Calculated properties

Task: estimate the GW (G0W0 from r2SCAN) result for TaAg3S4 in #215.
Answer: computed lowest direct bandgap 3.70 eV, quasiparticle weight at the valence band maximum 0.76, Z_CBM 0.81, computed E_g^SOC 2.85 eV and computed minimum direct band gap with spin-orbit coupling 3.63 eV

Q: What does HSE06 hybrid DFT give for Tl2TeI6 in #14?
A: The computed lowest direct bandgap is 2.16 eV, the computed E_g^SOC is 1.82 eV and the computed minimum direct band gap with spin-orbit coupling is 1.87 eV.
Measurements on it find an optical gap of 1.47 eV (optical).

Q: What does HSE06 hybrid DFT give for LuCaNaH6 in #174?
A: The computed lowest direct bandgap is 4.79 eV and the computed E_g^SOC is 4.19 eV.

Q: What does HSE06 hybrid DFT give for K2MnF4 in I4/mmm?
A: The computed lowest direct bandgap is 4.96 eV.